DFT results

Calculations on layered hexagonal AlN in P63/mmc (+1.5% biaxial strain in the (10-10) plane) with HSE06@PBE yield a calculated lowest direct bandgap of 4.328 eV. In the lab, AlN (F-43m) shows a smallest direct gap of 5.93 eV (film, spectroscopic ellipsometry). Calculations on ordered Mg0.25Zn0.75O in No. 221 with LDA yield a calculated lowest direct bandgap of 2.836 eV. Measurements on Mg0.25Zn0.75O (alloy, P63mc) find a band gap of 3.83 eV (film, optical absorption). With PBE, we obtain for RbScH4 in No. 119 (on the lattice of RbAlH4) a calculated lowest direct bandgap of 2.313 eV. With HSE06@PBE, we obtain for RbCaBr2I in No. 51 (+2.4% uniaxial strain along [001]) a calculated lowest direct bandgap of 4.291 eV. With LDA, we obtain for a two-dimensional crystal of ordered Hf0.8Zr0.2S2 (+1% uniaxial strain in its plane, at right angles to a shortest lattice vector) a calculated lowest direct bandgap of 1.000 eV. Calculations on ordered In0.5Ga0.25Al0.25N in No. 156 (+1.5% biaxial strain in the (11-20) plane) with SCAN yield a calculated lowest direct bandgap of 0.767 eV. With PBEsol, we obtain for α-LiAlO2 in R-3m a calculated lowest direct bandgap of 6.488 eV. Calculations on wurtzite AlSb in No. 186 with PBE0 yield a calculated lowest direct bandgap of 2.333 eV. As measured, AlSb (F-43m) has a smallest direct gap of 2.15 eV. Calculations on a two-dimensional crystal of BiSbSeTe2 with HSE06 yield a calculated lowest direct bandgap of 1.451 eV. With HSE06@PBE, we obtain for CaBe2As2 in No. 164 a calculated lowest direct bandgap of 2.262 eV. With HSE06, we obtain for GeSe in Fm-3m (on the lattice of SnSe) a calculated lowest direct bandgap of 0.732 eV. Measurements on unstrained GeSe (Pnma) find a smallest direct gap of 1.15 eV (single crystal, room-temperature absorption). With HSE06, we obtain for WCl6 in No. 229 a calculated lowest direct bandgap of 2.770 eV. With HSE06, we obtain for ordered In0.5Al0.5N in No. 160 (on the lattice of InGaN2) a calculated lowest direct bandgap of 1.794 eV. In the lab, In0.5Al0.5N (alloy, wurtzite, P63mc) shows an optical gap of 2.56 eV (film, sputtered on sapphire, degenerate n-type 10^20-10^21 cm-3, Burstein-Moss shifted). Calculations on WSSe in P-3m1 (-2.4% biaxial strain in the (0001) plane) with GFN1-xTB (tight binding) yield a calculated lowest direct bandgap of 2.287 eV. As measured, WSSe (alloy, P63/mmc) has an optical gap of 1.77 eV (1 layer, micro-photoluminescence peak). With PBEsol, we obtain for Ta2O5 in No. 65 (+3% uniaxial strain along [100]) a calculated lowest direct bandgap of 2.658 eV. Experiment gives unstrained Ta2O5 (Amm2) a band gap of 4.0 eV (powder, diffuse reflectance). Calculations on GeSi3O8 in Cmmm (+1.6% biaxial strain in the (001) plane, other dimensions held) with PBEsol yield a calculated lowest direct bandgap of 3.533 eV. Calculations on LaAlO3 in No. 140 with PBE0 yield a calculated lowest direct bandgap of 5.829 eV. In experiments on LaAlO3 (perovskite, R-3c), the band gap is 5.6 eV. Calculations on O3-NaCoO2 (+3% uniaxial strain along [1-100], other dimensions held) with HSE06 yield a calculated lowest direct bandgap of 4.189 eV. Calculations on ZnIn2SnO6 in No. 187 (at 5 GPa) with HSE06 yield a calculated lowest direct bandgap of 0.277 eV. Calculations on Rb2PtC2 in No. 164 (on the lattice of K2PtC2) with TPSS yield a calculated lowest direct bandgap of 1.302 eV. With PBE, we obtain for BaSrTi2O6 in Amm2 (+0.75% uniaxial strain along [001]) a calculated lowest direct bandgap of 2.287 eV. Measurements on BaSrTi2O6 (alloy, Pm-3m) find a smallest direct gap of 3.96 eV (film, optical transmittance). With PBE, we obtain for BaPbO3 in No. 74 a calculated lowest direct bandgap of 0.272 eV. With HSE06, we obtain for ordered Ba0.5Sr0.5HfO3 in No. 123 a calculated lowest direct bandgap of 5.514 eV. With HSE06, we obtain for Sn5Ge7 in C2 a calculated lowest direct bandgap of 0.583 eV.